With PET-OMat-S (machine-learned potential), we obtain for Y<sub>4</sub>HfC<sub>4</sub>N in I4/m a volume of 15 A^3/atom.

With MS0, we obtain for the magnesium cobalt copper oxide Mg<sub>2</sub>Co<sub>3</sub>CuO<sub>8</sub> in R3m a maximum spin magnetic moment on a single atom of 0.765 μ_B.

Calculations on a neutral manganese-on-calcium antisite defect (Mn<sub>Ca</sub>) in CaMn<sub>2</sub>NAs in Cmcm (30-atom simulation cell) with DFT-HSE06 yield a calculated maximum bandgap in the neighbourhood of the Fermi energy of 1.432 eV, a calculated highest occupied to lowest unoccupied eigenvalue gap of 1.432 eV, a total spin magnetic moment of the cell of 5 μ_B and a maximum spin magnetic moment on a single atom of 4.240 μ_B.

With DFT-PBEsol, we obtain for the (100) surface plane of molybdenum nickel silicide MoNiSi in Pnma (thickness t = 6.0 Å) (remark: doubtful: this method may have relaxed the cell to another structure than the given one) an E<sub>surf</sub> of 3.2 J/m².

Calculations on rhodium at the iridium position (Rh<sub>Ir</sub>) in Mg<sub>4</sub>IrZn intermetallic in I4/m (sublattice concentration 1/10) with r2SCAN+rVV10 yield an energy of substitution of -0.1 eV.

Calculations on mercury at the gold position (Hg<sub>Au</sub>) in potassium gold phosphide K<sub>2</sub>AuP in Cmcm (sublattice concentration 1/8) with DFT-HSE06 yield a calculated maximum bandgap in the neighbourhood of the Fermi energy of 1.298 eV and a calculated highest occupied to lowest unoccupied eigenvalue gap of 0.000 eV.

With DFT (LDA), we obtain for bromine at the oxygen position (Br<sub>O</sub>) in GeO (germanium(II) oxide) in Pca2<sub>1</sub> (sublattice concentration 1/16) (remark: doubtful: the moment doesn't fit the electron count, so bands are partly filled on this k-mesh) a total spin magnetic moment of the cell of 0.889 μ_B and a maximum spin magnetic moment on a single atom of 0.353 μ_B.

With DFT-PBEsol, we obtain for indium at the zinc position (In<sub>Zn</sub>) (8-fold site) in Ca<sub>4</sub>Zn<sub>3</sub>Sn intermetallic in R-3m (sublattice concentration 1/12) a DOS within ~0.4 eV of E<sub>F</sub> of 0.560 states/eV per atom.

Calculations on Sb substituting for Se in MgIn2Se4 in P-42m (1 in 16) with r2SCAN+D4 yield a total spin magnetic moment of the cell of 1 μ_B and a maximum spin magnetic moment on a single atom of 0.405 μ_B.

Calculations on Rh<sub>8</sub>Pd intermetallic in I4/mmm with MVS yield a DOS within ~0.2 eV of E<sub>F</sub> of 1.544 states/eV per atom.

Calculations on V5Pt4Pd in P4/mmm with DFT-HSE06 (remark: doubtful: it includes the strain energy of another functional's geometry) yield an E<sub>f</sub> of -0.6 eV per atom.

Calculations on gallium at the aluminum position (Ga<sub>Al</sub>) in YPd<sub>5</sub>Al<sub>2</sub> intermetallic in Fmmm (sublattice concentration 1/8) with DFT-HSE06 (remark: doubtful) yield a DOS within ~0.4 eV of E<sub>F</sub> of 0.206 states/eV per atom.

With DFT-r2SCAN, we obtain for Zr substituting for Sc (site 2 of 4) in YSc4InN6 in Pm (1 in 16) an a of 5.650 Å, a unit cell dimension b of 3.255 Å, a c-axis lattice parameter of 7.935 Å, a mean distance between the dopant and its 6 nearest neighbours of 2.250 Å and a ΔV/V (per-atom volumes) of 0.155 %.

With PET-OMat-S (machine-learned potential), we obtain for a neutral tellurium-on-selenium antisite defect (Te<sub>Se</sub>) in ordered ZnSe<sub>0.5</sub>Te<sub>0.5</sub> in P3m1 (36-atom simulation cell, with respect to the elemental phases) a defect formation enthalpy ΔH<sub>f</sub> of 0.4 eV.

With PBEsol+DMFT, we obtain for the (001) surface plane of iridium nickel silicide IrNiSi in P4/nmm (thickness t = 11.9 Å) a maximum PM-phase persistent d-shell moment of 0.087 μ_B, a maximum instantaneous local moment of a d shell of 0.994 μ_B and a m*/m<sub>band</sub> of 1.155.

With MS-B86bl, we obtain for MgSc<sub>2</sub>Au<sub>2</sub> intermetallic in P4/mbm a DOS within ~0.2 eV of E<sub>F</sub> of 0.753 states/eV per atom.

Calculations on the (100) surface plane of NbCuAl intermetallic in I4mm (thickness t = 5.7 Å) with BEEF-vdW yield a DOS within ~0.2 eV of E<sub>F</sub> of 0.533 states/eV per atom.

Calculations on an isolated sheet of PuI<sub>3</sub> (plutonium triiodide) in Cmcm (2L) with r2SCAN+D3(BJ) yield an electron affinity of 5.3 eV.

Calculations on a film, in (001) orientation, of Ta<sub>2</sub>W<sub>3</sub> intermetallic (~8 Å thick ({100} of the parent cubic lattice)) with DFT-r2SCAN yield a WF of 4.1 eV.

Calculations on Ge<sub>2</sub>Bi<sub>2</sub>Se<sub>5</sub> in Cm with DFT-PBEsol yield an E<sub>f</sub> of -0.3 eV per atom.

With r2SCAN+SOC, we obtain for a neutral zinc vacancy (V<sub>Zn</sub>) in HfRh<sub>2</sub>Zn intermetallic in Fm-3m (32-atom simulation cell, with respect to the elemental phases) (remark: doubtful: it includes the strain energy of another functional's geometry) a defect formation enthalpy ΔH<sub>f</sub> of 2.5 eV.

Calculations on the (11-20) surface plane of CoPdGe<sub>2</sub>Si<sub>2</sub> in R3m (thickness t = 4.0 Å) with SG4 yield a calculated E<sub>gap</sub> of 0.0 eV.

With DFT-PBEsol, we obtain for the (110) surface plane of HfZn<sub>8</sub> intermetallic in I4/mmm (thickness t = 11.7 Å) a WF of 4.4 eV.

With DFT-r2SCAN, we obtain for epsilon-Fe2N in P-31m a DOS within ~0.4 eV of E<sub>F</sub> of 0.559 states/eV per atom, a spin polarization ratio near the Fermi energy of -8.85 % and a maximum spin magnetic moment on a single atom of 3.097 μ_B. In experiments on Fe2N (Pbcn), the ordered moment is 0.06 μB (for Fe, average moment per Fe).

With GAM, we obtain for the (001) surface plane of Au<sub>5</sub>Zn<sub>2</sub> intermetallic in C2/c (thickness t = 11.0 Å) a WF of 4.5 eV.

With DFT-HSE06, we obtain for a neutral Al-on-Ru antisite (next to 8 Al) in TiRu3Al2 in P4/mmm (24-atom cell) a DOS within ~0.4 eV of E<sub>F</sub> of 0.272 states/eV per atom.

Calculations on the cadmium hafnium tin oxide Cd<sub>4</sub>Hf<sub>3</sub>SnO<sub>12</sub> in P-1 with DFT-r2SCAN yield an electron band mass of 0.30 mₑ.

Calculations on Al3Ga5P2Sb6 in Pm with DFT-r2SCAN yield a mixing energy relative to Ga<sub>4</sub>PSb<sub>3</sub> and Al<sub>4</sub>PSb<sub>3</sub> in the R3m structure of 3.286 meV/atom.

Calculations on a film, in (001) orientation, of nickel gallium oxide NiGaO<sub>3</sub> (~9 Å slab cut parallel to the {0001} planes of the hexagonal parent structure) with SCAN+rVV10 yield a net magnetization of 0.2 μB/atom.

Calculations on the (100) surface plane of strontium cobalt platinum oxide Sr<sub>2</sub>CoPtO<sub>6</sub> in I4/m (thickness t = 10.5 Å) with DFT-r2SCAN (remark: doubtful) yield an E<sub>surf</sub> of 1.1 J/m².

With MGGAC, we obtain for ThNiAl intermetallic in P-62m a DOS within ~0.2 eV of E<sub>F</sub> of 0.391 states/eV per atom.

With DFT-r2SCAN, we obtain for the (11-20) surface of Ta2CN in P-6m2 (4.5 Å film) a WF of 4.2 eV.